compound & space group & system & method & result & measured \\
\hline
Al$_3$InAs$_4$ & P-43m & [110] axis strained uniaxially by -0.5% & PBE+D3 & cell volume per atom 24.3 Å3/atom & - \\
AgCuAu$_2$Sn$_2$ & Immm & +2% (010) biaxial strain & DFT (PBEsol) & density of states within about 0.2 eV of the Fermi energy 0.368 states/eV per atom & - \\
CaMn$_2$SbBi & P3m1 & - & DFT-LDA & computed band gap 0.00 eV & - \\
LiTaO3 & Pnma & - & r2SCAN meta-GGA & cell volume per atom 10.1 Å3/atom & LiTaO3 (R3c): volume = 10.56 Å³/atom (diffraction) \\
GeP$_2$Se$_4$ & I-4m2 & - & DFT (PBE) & ΔE$_f$ 0.09 eV/atom & - \\
WNi & P4/mmm & -0.8% (001) biaxial strain & CHGNet 0.3.0 (machine-learned potential) & ΔE vs. the undeformed cell 1.083 meV atom⁻¹; direction-averaged in-plane stress σ$_{ip}$ (positive for tension) -1.555 GPa & - \\
FeCo$_2$O$_4$ & Fd-3m & - & DFT (PBE) & cell volume per atom 9.6 Å3/atom & - \\
CaIn2 & P63/mmc & +1.2% biaxial strain in the (0001) plane & revTPSS & density of states within about 0.2 eV of the Fermi energy 0.182 states/eV per atom & - \\